Simulation summary

| Formula | Space group | Case | experiment | Functional | Remark | Highest Γ-point phonon frequency [cm⁻¹] |
|---|---|---|---|---|---|---|
| Ti-Ni-Al compound TiNiAl2 | Cmcm, orthorhombic | - | - | GGA-PBEsol | without LO-TO splitting | 416 |
| Rh2O3(II)-type In2O3 | - | +3% isotropic strain within the (010) plane | unstrained In2O3 (cubic bixbyite, Ia-3): highest zone-centre phonon = 636.2 cm⁻¹ (single crystal, 10 K, Raman spectroscopy) | r²SCAN | without LO-TO splitting | 582 |